Computed values

| Formula | Space group | Functional | Remark | Volume [Å³ per atom] | measured |
|---|---|---|---|---|---|
| HfPtGe2 | Pmn2_1 | PET-MAD-S 1.6 (machine-learned potential) | - | 18.0 | - |
| HfZrCu | I4mm | DFT-PBEsol | - | 18.4 | - |
| VOCl | Pmmn | PBE+D3(BJ) | - | 16.1 | volume 16.44 Å³/atom (diffraction) |
| YTaCl8 | P2 | PBE+D3(BJ) | - | 27.9 | - |
| ordered InAs0.25P0.75 | P-43m | GFN1-xTB (tight binding) | - | 26.9 | - |
| In2S3 | R-3c | DFT-PBEsol | - | 21.9 | volume 21.83 Å³/atom (diffraction) |
| InAlO3 | R3c | PBEsol+D3(BJ) | - | 10.1 | - |
| Al4P3As | R3m | PET-MAD-S 1.6 (machine-learned potential) | - | 21.1 | - |
| Y2AlInN4 | Pmm2 | DFT-PBEsol | - | 12.5 | - |
| Ca3NSb | Pm-3m | DFT-r2SCAN | - | 22.9 | volume 22.87 Å³/atom (diffraction) |
| Ga2AlInAsSb3 | Cm | vdW-DF-cx | - | 29.5 | - |
| Fe2CoNi | Cmcm | EAM (force field) | doubtful: it relaxed to a cell whose proportions differ from the given one's by over 8% | 11.5 | - |